Calculated properties

PET-MAD-S 1.6 (machine-learned potential) gives zirconium monocarbide (ZrC) (P63mc) (-3% biaxial strain in the (0001) plane) a ΔE vs. the undeformed cell of 17.50 meV per atom and an average in-plane stress (σxx + σyy)/2 (tensile > 0) of -6.280 GPa.

rigid-ion Morse (force field) gives MgZnO2 (P3m1) (-3% biaxial strain in the (10-10) plane, other dimensions held) a ΔE vs. the undeformed cell of 24.84 meV per atom and an average in-plane stress (σxx + σyy)/2 (tensile > 0) of -15.49 GPa.

As measured, ThO2 (Fm-3m) has a volume of 14.57 Å³/atom (diffraction). SevenNet-l3i5 (machine-learned potential) predicts that thorium oxide (ThO2) (Fm-3m) has a V/N of 14.8 Å^3/atom.

WC predicts that dicalcium nitride hydride (Ca2NH) (P-3m1) (+1.5% shear strain between [11-20] and [1-100]) has a theoretical E_gap of 1.56 eV.

DFT-PBEsol predicts that Li2GaAlO4 (Pc) (+2% biaxial strain in the (001) plane) has a cell parameter a of 5.054 angstrom, a b-axis lattice constant of 6.457 angstrom, a c of 5.261 angstrom, a density ρ of 3.377 g/cm³, a ⟨dNN⟩ of 1.853 angstrom and a shortest O nearest-neighbour distance of 1.775 angstrom.

PET-OMat-S (machine-learned potential) predicts that Ga5P3As2 (R3m) has a bulk modulus B0 of 68 GPa.

GFN1-xTB (tight binding) gives SiGe (R-3m) a V/N of 23.0 Å^3/atom.

DFT-PBEsol gives TiNbCo6 (P4/mmm) a cell parameter a of 3.557 angstrom, a c of 7.090 angstrom, a density ρ of 9.152 g/cm³, a ⟨dNN⟩ of 2.497 angstrom, a shortest Ti nearest-neighbour distance of 2.491 angstrom and a largest Ti–ligand distance in the first coordination shell of 2.515 angstrom.

PET-OMat-S (machine-learned potential) predicts that LiLaGeP2 (Pmmm) has a modulus of rigidity (Hill average) of 28.15 GPa, a modulus of elasticity (Hill average) of 73.37 GPa, a Poisson's ratio (Voigt–Reuss–Hill average) of 0.303, a polycrystalline longitudinal sound velocity of 4.561 km/s, a polycrystalline shear wave velocity of 2.423 km/s and a Debye temperature from elastic constants of 299.9 K.

DFT-r2SCAN gives Sc2InGaO6 (Cm) (+1.5% uniaxial strain along [010], other dimensions held) (remark: doubtful) a directional harmonic mean hole mass ⟨1/mh*⟩⁻¹ of 1.650 m_0.

DFT (LDA) predicts that Pd3Ag3Sn2 (Pmm2) (-1.6% biaxial strain in the (100) plane) has a D(E) averaged from about 0.2 eV below to about 0.2 eV above EF of 0.410 states/eV per atom.

RPBE predicts that Rb4CuSbBr3 (P-6m2) has a ΔEf of -1.20 eV per atom.